- WMoO6 (space group P21/m), -1.5% biaxial strain in the (001) plane: DFT-PBEsol (remark: doubtful: the gap is so narrow that the bands may be crossed or inverted) calculated E_g 0.13 eV
- ZnIn2O4 (zinc indate) (space group I4/mmm): DFT (r2SCAN) calculated E_g 0.00 eV
- ordered GaAs0.25Sb0.75 (space group P-43m): DFT (r2SCAN) formation energy -0.27 eV atom⁻¹
- CaMg2Bi2 (space group P-3m1), +1.5% uniaxial strain along [0001]: PET-MAD-S 1.6 (machine-learned potential) frequency of the lowest Γ-point optical mode (negative values denote imaginary frequencies) 57.14 cm⁻¹
- β-cobalt, FM: DFT (r2SCAN) magnetic moment 1.83 μ_B/atom; vs measured: Co (Fm-3m): net moment = 1.75 μB/atom (extrapolated to 0 K, by extrapolation from cubic alloys)
- Ti2C (space group Fd-3m), -0.8% biaxial strain in the (110) plane: DFT (LDA) mean density of states in a window of roughly ±0.4 eV centred on E_F 0.532 states/eV per atom
- TaWTe4, freestanding sheet, isotropic in-plane strain of -1.5%: DFT-PBE (remark: doubtful) strain energy 6.577 meV per atom
- Ba8Sb4OH2 (space group I4/mmm): DFT-PBEsol calculated lowest direct bandgap 0.523 eV